{"compound": "Zn2SeTe", "space_group": "P-4m2, no. 115", "system": "-3.6% (001) biaxial strain", "method": "DFT (PBEsol)", "C33 [GPa]": 98.06, "C44 [GPa]": 33.38, "E_strain [meV per atom]": 17.05, "⟨σ∥⟩ (tension positive) [GPa]": -2.890, "Poisson's ratio (Voigt–Reuss–Hill average)": 0.332, "polycrystalline longitudinal sound velocity [km/s]": 4.161}
{"compound": "AuAg2In", "space_group": "P3m1, no. 156", "method": "DFT (PBEsol)", "C33 [GPa]": 157.2, "C44 [GPa]": 28.97, "direction-averaged Drude plasma frequency [eV]": 6.970, "intraband plasma frequency ωp (E ∥ ab) [eV]": 6.788, "c-axis Drude plasma frequency [eV]": 7.321, "(ρλ)_avg over directions [10⁻¹⁶ Ω m²]": 12.74}
{"compound": "tetragonal PbTiO3", "method": "DFT (PBEsol)", "C33 [GPa]": 45.14, "C44 [GPa]": 54.75, "Poisson's ratio (Voigt–Reuss–Hill average)": 0.259, "polycrystalline longitudinal sound velocity [km/s]": 4.066, "shear sound speed (polycrystalline) [km/s]": 2.319, "θD from elastic constants [K]": 329.0, "expt.": "C33 = 60 GPa (single crystal, Brillouin scattering), C44 = 71 GPa (single crystal, Brillouin scattering), Poisson's ratio = 0.2 (perovskite, ceramic, approximate), Debye temperature = 337 K (polycrystal, calorimetric, specific heat)"}
{"compound": "ZrGeO4", "space_group": "I41/a", "method": "DFT (PBEsol)", "C33 [GPa]": 323.8, "C44 [GPa]": 75.14, "Poisson's ratio (Voigt–Reuss–Hill average)": 0.319, "polycrystalline longitudinal sound velocity [km/s]": 7.561, "shear sound speed (polycrystalline) [km/s]": 3.899, "θD from elastic constants [K]": 595.3}
{"compound": "wurtzite CdS", "space_group": "P63mc, no. 186", "method": "DFT (PBEsol)", "C33 [GPa]": 94.35, "C44 [GPa]": 14.93, "Poisson's ratio (Voigt–Reuss–Hill average)": 0.371, "polycrystalline longitudinal sound velocity [km/s]": 4.172, "shear sound speed (polycrystalline) [km/s]": 1.887, "θD from elastic constants [K]": 217.1, "expt.": "C33 = 93.6 GPa (hexagonal, single crystal, constant electric field), C44 = 15.04 GPa (wurtzite), Poisson's ratio = 0.38, longitudinal speed of sound = 4.24 km/s (wurtzite), transverse speed of sound = 1800 m/s (hexagonal, point group 6mm, single crystal, shear mode), Debye temperature = 219 K (wurtzite, 0 K)"}
{"compound": "RuO2", "space_group": "P42/mnm", "method": "DFT (PBEsol)", "C33 [GPa]": 579.0, "C44 [GPa]": 115.3, "Poisson's ratio (Voigt–Reuss–Hill average)": 0.347}
{"compound": "InBPSb", "space_group": "R3m", "system": "+1.5% biaxial strain in the (0001) plane", "method": "DFT (PBEsol)", "C33 [GPa]": 173.7, "C44 [GPa]": 37.17, "E_strain [meV per atom]": 4.596, "⟨σ∥⟩ (tension positive) [GPa]": 2.372, "Poisson's ratio (Voigt–Reuss–Hill average)": 0.234, "polycrystalline longitudinal sound velocity [km/s]": 4.960}
{"compound": "NaSbTe2", "space_group": "R-3m", "method": "DFT (PBEsol)", "C33 [GPa]": 40.75, "C44 [GPa]": 18.42, "Poisson's ratio (Voigt–Reuss–Hill average)": 0.263, "polycrystalline longitudinal sound velocity [km/s]": 3.180, "shear sound speed (polycrystalline) [km/s]": 1.802, "θD from elastic constants [K]": 190.1}
{"compound": "CuAu-type InGaP2", "system": "+3% (001) biaxial strain", "method": "DFT (PBEsol)", "C33 [GPa]": 92.16, "C44 [GPa]": 51.87, "E_strain [meV per atom]": 12.26, "⟨σ∥⟩ (tension positive) [GPa]": 2.969, "Poisson's ratio (Voigt–Reuss–Hill average)": 0.253, "polycrystalline longitudinal sound velocity [km/s]": 5.167}
{"compound": "NaYS2", "space_group": "R-3m, no. 166", "method": "DFT (PBEsol)", "C33 [GPa]": 69.13, "C44 [GPa]": 26.95, "Poisson's ratio (Voigt–Reuss–Hill average)": 0.232, "polycrystalline longitudinal sound velocity [km/s]": 5.259, "shear sound speed (polycrystalline) [km/s]": 3.107, "θD from elastic constants [K]": 365.4}
{"compound": "Zr2RuC", "space_group": "P63/mmc, no. 194", "method": "DFT (PBEsol)", "C33 [GPa]": 352.8, "C44 [GPa]": 60.89, "Poisson's ratio (Voigt–Reuss–Hill average)": 0.311, "polycrystalline longitudinal sound velocity [km/s]": 6.075, "shear sound speed (polycrystalline) [km/s]": 3.183, "θD from elastic constants [K]": 428.0}
{"compound": "AlB2-type MgB2", "method": "DFT (PBEsol)", "C33 [GPa]": 255.4, "C44 [GPa]": 70.52, "maximum zone-centre vibrational frequency of the computational cell [cm⁻¹]": 761.1, "Poisson's ratio (Voigt–Reuss–Hill average)": 0.185, "polycrystalline longitudinal sound velocity [km/s]": 10.83, "shear sound speed (polycrystalline) [km/s]": 6.731, "expt.": "Poisson's ratio = 0.181 (ceramic, resonant ultrasound spectroscopy)"}
{"compound": "NbTaC2", "space_group": "P4/nmm, no. 129", "method": "DFT (r2SCAN)", "C33 [GPa]": 708.8, "C44 [GPa]": 183.6, "Poisson's ratio (Voigt–Reuss–Hill average)": 0.226, "polycrystalline longitudinal sound velocity [km/s]": 7.464, "shear sound speed (polycrystalline) [km/s]": 4.439, "θD from elastic constants [K]": 654.4}
{"compound": "Hf2TiC2N", "space_group": "P-3m1", "method": "DFT (PBEsol)", "C33 [GPa]": 513.5, "C44 [GPa]": 208.2, "direction-averaged Drude plasma frequency [eV]": 5.157, "intraband plasma frequency ωp (E ∥ ab) [eV]": 5.670, "c-axis Drude plasma frequency [eV]": 3.938, "(ρλ)_avg over directions [10⁻¹⁶ Ω m²]": 14.96}
{"compound": "TiNb2CN2", "space_group": "P-6m2", "method": "DFT (PBEsol)", "C33 [GPa]": 786.4, "C44 [GPa]": 119.6, "direction-averaged Drude plasma frequency [eV]": 4.221, "intraband plasma frequency ωp (E ∥ ab) [eV]": 4.435, "c-axis Drude plasma frequency [eV]": 3.754, "(ρλ)_avg over directions [10⁻¹⁶ Ω m²]": 9.247}
{"compound": "WGeSi", "space_group": "I4mm", "method": "DFT (r2SCAN)", "C33 [GPa]": 468.7, "C44 [GPa]": 186.0, "Poisson's ratio (Voigt–Reuss–Hill average)": 0.174, "polycrystalline longitudinal sound velocity [km/s]": 6.327, "shear sound speed (polycrystalline) [km/s]": 3.976, "θD from elastic constants [K]": 537.9}
{"compound": "TaMo2CN2", "space_group": "P-6m2", "method": "DFT (PBEsol)", "C33 [GPa]": 858.9, "C44 [GPa]": 222.1, "direction-averaged Drude plasma frequency [eV]": 4.330, "intraband plasma frequency ωp (E ∥ ab) [eV]": 4.311, "(ρλ)_avg over directions [10⁻¹⁶ Ω m²]": 13.09, "basal-plane resistivity scaling figure of merit (ρ0λ) [10⁻¹⁶ Ω m²]": 13.04}
{"compound": "cristobalite-type GeO2", "space_group": "P41212, no. 92", "method": "DFT (PBE)", "C33 [GPa]": 41.82, "C44 [GPa]": 41.71, "Poisson's ratio (Voigt–Reuss–Hill average)": 0.085, "polycrystalline longitudinal sound velocity [km/s]": 3.765, "shear sound speed (polycrystalline) [km/s]": 2.536, "θD from elastic constants [K]": 329.1, "expt.": "GeO2 (amorphous): Poisson's ratio = 0.21, transverse speed of sound = 2.21 km/s (290 K); GeO2 (rutile, P42/mnm): longitudinal speed of sound = 8.56 km/s (293 K, Hill average of single-crystal elastic constants, ultrasonic pulse); GeO2 (tetragonal, P42/mnm): Debye temperature = 870 K"}
{"compound": "stishovite (SiO2)", "space_group": "P42/mnm, no. 136", "method": "DFT (PBEsol)", "C33 [GPa]": 720.5, "C44 [GPa]": 244.1, "Poisson's ratio (Voigt–Reuss–Hill average)": 0.208, "polycrystalline longitudinal sound velocity [km/s]": 11.67, "shear sound speed (polycrystalline) [km/s]": 7.083, "θD from elastic constants [K]": 1174, "expt.": "C33 = 776 GPa (stishovite (rutile structure), 298 K), C44 = 258 GPa (stishovite, Brillouin scattering), Poisson's ratio = 0.217 (stishovite, 298 K, isotropic aggregate average from single-crystal elastic constants), longitudinal speed of sound = 11.92 km/s (stishovite, 300 K), transverse speed of sound = 7.16 km/s (stishovite, 300 K), Debye temperature = 1183 K (single crystal, from elastic constants, mean sound speed from measured single-crystal elastic constants)"}
{"compound": "geikielite (MgTiO3)", "space_group": "R-3, no. 148", "method": "DFT (PBEsol)", "C33 [GPa]": 270.7, "C44 [GPa]": 82.38, "Poisson's ratio (Voigt–Reuss–Hill average)": 0.281, "polycrystalline longitudinal sound velocity [km/s]": 8.688, "shear sound speed (polycrystalline) [km/s]": 4.795, "θD from elastic constants [K]": 733.5, "expt.": "longitudinal speed of sound = 8.38 km/s (ilmenite structure, polycrystal), transverse speed of sound = 4.49 km/s (ilmenite structure, polycrystal), Debye temperature = 687 K (from elastic constants, from the density and sound velocities measured by Liebermann)"}
{"compound": "wurtzite ZnSe", "method": "DFT (PBEsol)", "C33 [GPa]": 124.8, "C44 [GPa]": 23.29, "Poisson's ratio (Voigt–Reuss–Hill average)": 0.314, "polycrystalline longitudinal sound velocity [km/s]": 4.379, "shear sound speed (polycrystalline) [km/s]": 2.281, "θD from elastic constants [K]": 269.9, "expt.": "ZnSe (F-43m): longitudinal speed of sound = 4.27 km/s (298 K), transverse speed of sound = 2.46 km/s, Debye temperature = 276 K; ZnSe (sphalerite, F-43m): Poisson's ratio = 0.28 (CVD material)"}
{"compound": "Ti4CN3", "space_group": "P4/mmm, no. 123", "method": "DFT (r2SCAN)", "C33 [GPa]": 601.1, "C44 [GPa]": 194.9, "Poisson's ratio (Voigt–Reuss–Hill average)": 0.209, "polycrystalline longitudinal sound velocity [km/s]": 10.34, "shear sound speed (polycrystalline) [km/s]": 6.275, "θD from elastic constants [K]": 970.3}
{"compound": "RuIrNiAl3", "space_group": "P4mm, no. 99", "method": "DFT (PBEsol)", "C33 [GPa]": 370.6, "C44 [GPa]": 126.3, "Poisson's ratio (Voigt–Reuss–Hill average)": 0.262, "polycrystalline longitudinal sound velocity [km/s]": 6.300, "shear sound speed (polycrystalline) [km/s]": 3.580, "θD from elastic constants [K]": 506.7}
{"compound": "ilmenite-type ZnTiO3", "method": "DFT (PBEsol)", "C33 [GPa]": 261.9, "C44 [GPa]": 39.62, "Poisson's ratio (Voigt–Reuss–Hill average)": 0.358, "polycrystalline longitudinal sound velocity [km/s]": 7.197, "shear sound speed (polycrystalline) [km/s]": 3.382, "θD from elastic constants [K]": 521.5}
{"compound": "NaSnP", "space_group": "P63mc", "method": "DFT (PBEsol)", "C33 [GPa]": 44.19, "C44 [GPa]": 13.29, "Poisson's ratio (Voigt–Reuss–Hill average)": 0.247, "polycrystalline longitudinal sound velocity [km/s]": 3.991, "shear sound speed (polycrystalline) [km/s]": 2.315, "θD from elastic constants [K]": 261.1}
{"compound": "Ta2VN3", "space_group": "P-6m2, no. 187", "method": "DFT (PBEsol)", "C33 [GPa]": 875.0, "C44 [GPa]": 247.4, "Poisson's ratio (Voigt–Reuss–Hill average)": 0.211, "polycrystalline longitudinal sound velocity [km/s]": 7.399, "shear sound speed (polycrystalline) [km/s]": 4.477, "θD from elastic constants [K]": 684.6}
{"compound": "zircon-type LuPO4", "space_group": "I41/amd", "method": "DFT (PBEsol)", "C33 [GPa]": 381.6, "C44 [GPa]": 81.57, "Poisson's ratio (Voigt–Reuss–Hill average)": 0.301, "polycrystalline longitudinal sound velocity [km/s]": 6.230, "shear sound speed (polycrystalline) [km/s]": 3.325, "θD from elastic constants [K]": 490.6, "expt.": "C33 = 382 GPa (Brillouin scattering), C44 = 84.6 GPa (Brillouin scattering), Poisson's ratio = 0.31 (Hill average of elastic constants measured by Brillouin scattering), longitudinal speed of sound = 6.4 km/s (as a Hill average, from the elastic constants), transverse speed of sound = 3.351 km/s (single crystal, Hill average of earlier measured single-crystal elastic constants), Debye temperature = 495 K (as a Hill average, from the elastic constants)"}
{"compound": "TiAgCuW", "space_group": "P4mm, no. 99", "method": "DFT (PBEsol)", "C33 [GPa]": 220.6, "C44 [GPa]": 63.62, "direction-averaged Drude plasma frequency [eV]": 4.832, "intraband plasma frequency ωp (E ∥ ab) [eV]": 5.234, "c-axis Drude plasma frequency [eV]": 3.904, "(ρλ)_avg over directions [10⁻¹⁶ Ω m²]": 9.317}
{"compound": "wurtzite AlN", "space_group": "P63mc", "system": "at 20 GPa", "method": "DFT (PBEsol)", "C33 [GPa]": 398.4, "C44 [GPa]": 116.0, "Poisson's ratio (Voigt–Reuss–Hill average)": 0.313, "polycrystalline longitudinal sound velocity [km/s]": 11.06, "shear sound speed (polycrystalline) [km/s]": 5.769, "θD from elastic constants [K]": 903.8, "expt.": "AlN (P63mc) at ambient pressure: C33 = 389 GPa, Poisson's ratio = 0.25 (ceramic, 298 K), longitudinal speed of sound = 10.92 km/s (single crystal, average of measured single-crystal elastic constants); AlN (wurtzite, P63mc) at ambient pressure: C44 = 120 GPa (300 K), transverse speed of sound = 6333 m/s, Debye temperature = 1150 K"}
{"compound": "Zr2NbCN2", "space_group": "I4mm, no. 107", "method": "DFT (PBEsol)", "C33 [GPa]": 591.8, "C44 [GPa]": 134.9, "direction-averaged Drude plasma frequency [eV]": 6.594, "intraband plasma frequency ωp (E ∥ ab) [eV]": 7.565, "c-axis Drude plasma frequency [eV]": 4.001, "(ρλ)_avg over directions [10⁻¹⁶ Ω m²]": 8.982}
{"compound": "zircon-type YAsO4", "method": "DFT (PBEsol)", "C33 [GPa]": 317.6, "C44 [GPa]": 61.45, "Poisson's ratio (Voigt–Reuss–Hill average)": 0.318, "polycrystalline longitudinal sound velocity [km/s]": 6.626, "shear sound speed (polycrystalline) [km/s]": 3.421, "θD from elastic constants [K]": 482.9}
{"compound": "ScAlN2", "space_group": "P4/nmm, no. 129", "system": "+1.6% (001) biaxial strain", "method": "DFT (PBEsol)", "C33 [GPa]": 461.8, "C44 [GPa]": 190.9, "E_strain [meV per atom]": 6.040, "⟨σ∥⟩ (tension positive) [GPa]": 6.076, "Poisson's ratio (Voigt–Reuss–Hill average)": 0.188, "polycrystalline longitudinal sound velocity [km/s]": 10.06}